Calculated properties

Calculations on Zr4Ir2Co (space group R-3m) (+2% biaxial strain in (0001), no Poisson relaxation) with DFT-r2SCAN yield a net moment of 0.18 μB/atom. Calculations on TiPt8 (space group I4/mmm) (-3% uniaxial strain along [110]) with MEAM (force field) yield a volume of 15.1 Å³/atom. As measured, unstrained TiPt8 (I4/mmm) has a volume of 14.96 Å³/atom (diffraction). Calculations on MgTiFe4 (space group F-43m) (+0.5% uniaxial strain along [111]) with PBEsol+DMFT yield a largest lasting moment of a d shell in the paramagnet of 0.905 μB, a largest instantaneous moment of a d shell of 1.962 μB and a mass enhancement of the quasiparticles of 2.242. Calculations on FePd3Pt5 (space group Imm2) (in the ferromagnetic phase) with DFT-HSE06 yield a density of states within about 0.4 eV of the Fermi level of 0.467 states/eV per atom, a spin polarisation near the Fermi level of -34.76 % and a largest spin moment on one atom of 3.818 μB.